Simulation summary

r²SCAN gives ZrNb3Si4 in Pmm2 a density of states N(E) averaged over approximately E$_{F}$ ± 0.2 eV of 0.449 states/eV per atom.
PBEsol gives VZr$_{3}$C$_{4}$ in Pm-3m, No. 221 (+2% isotropic strain within the (110) plane) a density of states N(E) averaged over approximately E$_{F}$ ± 0.2 eV of 0.354 states/eV per atom, a total energy per atom referenced to zero strain of 14.78 meV per atom and a half-trace of the in-plane stress tensor (compression negative) of 9.863 GPa.
PBE gives CoZrH$_{3}$ in Cmcm, No. 63 (-1.5% isotropic strain within the (001) plane) a density of states N(E) averaged over approximately E$_{F}$ ± 0.2 eV of 0.365 states/eV per atom, a spin polarization around the Fermi energy of 4.26 %, a largest local spin magnetic moment μ$_{spin}$ of 0.607 μB, a total energy per atom referenced to zero strain of 2.973 meV per atom and a half-trace of the in-plane stress tensor (compression negative) of -3.941 GPa.
TPSS predicts that γ-TiH in P4$_{2}$/mmc, No. 131 (-1.2% isotropic strain within the (001) plane) (remark: doubtful: the k-mesh, or the interpolation on it, may be too coarse) has a density of states N(E) averaged over approximately E$_{F}$ ± 0.2 eV of 0.535 states/eV per atom.
PBE gives Ni in Im-3m, No. 229 a density of states N(E) averaged over approximately E$_{F}$ ± 0.2 eV of 1.610 states/eV per atom, an avg. Fermi velocity v$_{F}$ of 2.785 10⁵ m/s, a spin polarization around the Fermi energy of -56.31 % and a largest local spin magnetic moment μ$_{spin}$ of 0.539 μB. When Ni (Fm-3m) is measured, the ordered moment is 0.6 μB (for Ni, reduced to saturation at 0 K).
PBE predicts that a nanosheet of TiZrS$_{2}$Se$_{2}$ (remark: doubtful) has a density of states N(E) averaged over approximately E$_{F}$ ± 0.2 eV of 0.121 states/eV per atom.
r2SCAN+rVV10 gives LaN in Fm-3m (on the lattice of HoN) a density of states N(E) averaged over approximately E$_{F}$ ± 0.2 eV of 0.325 states/eV per atom and an avg. Fermi velocity v$_{F}$ of 5.881 10⁵ m/s.
PW91 predicts that hcp Pd has a density of states N(E) averaged over approximately E$_{F}$ ± 0.2 eV of 2.284 states/eV per atom and an avg. Fermi velocity v$_{F}$ of 2.540 10⁵ m/s.
PBEsol gives MoZrN2 in P-6m2 (on the lattice of HfZrN2) a density of states N(E) averaged over approximately E$_{F}$ ± 0.2 eV of 0.688 states/eV per atom.
PBE predicts that V$_{2}$Al$_{3}$As$_{3}$ in R32, No. 155 (ferromagnetic) has a density of states N(E) averaged over approximately E$_{F}$ ± 0.2 eV of 0.532 states/eV per atom, a spin polarization around the Fermi energy of -40.21 % and a largest local spin magnetic moment μ$_{spin}$ of 1.118 μB.
rSCAN predicts that TaTiN$_{2}$ in P3m1, No. 156 (+1.6% isotropic strain within the (0001) plane) has a density of states N(E) averaged over approximately E$_{F}$ ± 0.2 eV of 0.647 states/eV per atom and an avg. Fermi velocity v$_{F}$ of 2.969 10⁵ m/s.
PBE predicts that YLuSbBi in R3m (on the lattice of YLuAsBi) has a density of states N(E) averaged over approximately E$_{F}$ ± 0.2 eV of 0.158 states/eV per atom and an avg. Fermi velocity v$_{F}$ of 7.876 10⁵ m/s.
LDA predicts that NiCoRuSi$_{6}$ in P3m1, No. 156 (+1.5% isotropic strain within the (0001) plane) has a density of states N(E) averaged over approximately E$_{F}$ ± 0.2 eV of 0.385 states/eV per atom.
r2SCAN+rVV10 gives BaCaCr<sub>2</sub>O<sub>6</sub> in P4/mmm (spins ferromagnetic) a density of states N(E) averaged over approximately E$_{F}$ ± 0.2 eV of 0.657 states/eV per atom, a spin polarization around the Fermi energy of 100 % and a largest local spin magnetic moment μ$_{spin}$ of 1.999 μB.
PBE+D3 gives Ga2AsBi in R3m a density of states N(E) averaged over approximately E$_{F}$ ± 0.2 eV of 0.108 states/eV per atom.
LDA gives PbFe$_{2}$SrO$_{6}$ in P4/mmm, No. 123 a density of states N(E) averaged over approximately E$_{F}$ ± 0.2 eV of 0.325 states/eV per atom, a spin polarization around the Fermi energy of -9.10 % and a largest local spin magnetic moment μ$_{spin}$ of 2.523 μB.